{"compound": "CuCoY", "space_group": "Imma", "method": "r2SCAN", "formation energy [eV/atom]": -0.1}
{"compound": "Ca3Ge2As4", "space_group": "P21/c", "method": "r2SCAN+rVV10", "formation energy [eV/atom]": -0.9}
{"compound": "NbMo7", "space_group": "Fm-3m", "method": "r2SCAN", "formation energy [eV/atom]": 0.5}
{"compound": "MgGeP2", "space_group": "I-42d", "method": "r2SCAN", "formation energy [eV/atom]": -0.4}
{"compound": "ZnSr3O", "space_group": "Pm-3m", "method": "r2SCAN", "formation energy [eV/atom]": -1.2}
{"compound": "TiW4", "space_group": "C2/m", "method": "r2SCAN", "formation energy [eV/atom]": -0.1}
{"compound": "Sc2SiSe", "space_group": "I41/amd", "method": "r2SCAN", "formation energy [eV/atom]": -1.3}
{"compound": "Sr3Pt3Si", "space_group": "Pmmn", "method": "r2SCAN", "formation energy [eV/atom]": -0.9}
{"compound": "wurtzite MgS", "space_group": "P63mc", "method": "PBEsol", "formation energy [eV/atom]": -1.4, "experiment": "MgS (Fm-3m): formation enthalpy = -79.4 kcal/mol (298 K)"}
{"compound": "Magnéli phase V8O15", "method": "r2SCAN", "formation energy [eV/atom]": -2.7, "experiment": "formation enthalpy = -5490 kJ/mol, or -2.474 eV/atom (powder, 298.15 K, combustion calorimetry)"}
{"compound": "Ga4CoSr", "space_group": "Pmma", "method": "r2SCAN", "formation energy [eV/atom]": -0.4}
{"compound": "La4Ga6O15", "space_group": "Ima2", "method": "PBEsol", "formation energy [eV/atom]": -2.6}
{"compound": "In3AgSb2Te2", "space_group": "P-4m2", "method": "r2SCANh", "formation energy [eV/atom]": -0.3}
{"compound": "MnZr2B2", "space_group": "P4/mbm", "method": "r2SCAN", "formation energy [eV/atom]": -0.6}
{"compound": "Ir3Fe5", "space_group": "Cmmm", "method": "r2SCAN+rVV10", "formation energy [eV/atom]": -0.2}
{"compound": "AlBa2", "space_group": "C2/m", "method": "r2SCAN+rVV10", "formation energy [eV/atom]": -0.1}
{"compound": "smithite AgAsS2", "method": "r2SCAN", "formation energy [eV/atom]": -0.2}
{"compound": "SnCa2O4", "space_group": "Pbam", "method": "r2SCAN", "formation energy [eV/atom]": -2.7}
{"compound": "AlHf2", "space_group": "I4/mcm", "method": "r2SCAN", "formation energy [eV/atom]": -0.3}
{"compound": "rock-salt MnTe", "space_group": "Fm-3m", "method": "r2SCAN+rVV10", "formation energy [eV/atom]": -0.5, "experiment": "MnTe (hexagonal, P63/mmc): formation enthalpy = -109.2 kJ/mol, or -0.5659 eV/atom (298 K)"}
{"compound": "Ag2BaO2", "space_group": "I41/amd", "method": "HSE06", "formation energy [eV/atom]": -1.1}
{"compound": "tetragonal Fe2B", "method": "r2SCAN", "formation energy [eV/atom]": -0.2, "experiment": "formation enthalpy = -71.2 kJ/mol (tetragonal)"}
{"compound": "Nb5Te4", "space_group": "I4/m", "method": "r2SCAN", "formation energy [eV/atom]": -0.4}
{"compound": "VTa2O6", "space_group": "P42/mnm", "method": "r2SCAN+U", "formation energy [eV/atom]": -3.0}